formula; symmetry; case; functional; remark; result; expt.
NaAg₄Br₅; I4/mmm; -; DFT (r2SCAN); -; calculated E_g^dir 2.807 eV; -
TiSn₃S₆Se₂; R3̄m; -; DFT-PBEsol; -; "arithmetic mean of the Voigt and Reuss shear moduli 23.58 GPa; VRH-averaged elastic modulus E 59.14 GPa; elastic stiffness constant C11 68.35 GPa; elastic stiffness constant C12 21.99 GPa; elastic stiffness constant C13 23.78 GPa"; -
Rb2SrPb2Se4; C2/m; -; DFT-PBEsol; doubtful; "mean electronic dielectric constant ε_∞ 6.391; direction-averaged n(0) 2.528"; -
GeSi2; P-3m1; at 1 GPa; GFN1-xTB (tight binding); -; cell volume per atom 22.5 Å³/atom; -
GaAlN₂; P4/mmm; -3% strain applied along the [100] axis; DFT (r2SCAN); -; "E_strained − E_unstrained 13.71 meV atom⁻¹; tension-positive uniaxial stress -16.68 GPa"; -
SrCaSb4; P-1; +1% biaxial strain in the (001) plane, other dimensions held; PET-OMat-S (machine-learned potential); -; "E_strained − E_unstrained 1.674 meV atom⁻¹; average in-plane stress (tensile positive) 0.840 GPa"; -
ilmenite-type LiNbO3; R-3; -; PET-OMat-S (machine-learned potential); -; cell volume per atom 11.6 Å³/atom; volume 11.26 Å³/atom (diffraction)
InSbS₃; C2/m; -; r2SCAN+D3(BJ); -; "a-axis length 18.93 Å; b 3.983 Å; unit-cell edge length c 6.464 Å; D_calc 4.542 g cm⁻³; avg. NN distance r_NN 2.532 Å; interaxial angle β in the conventional cell 93.31 °"; -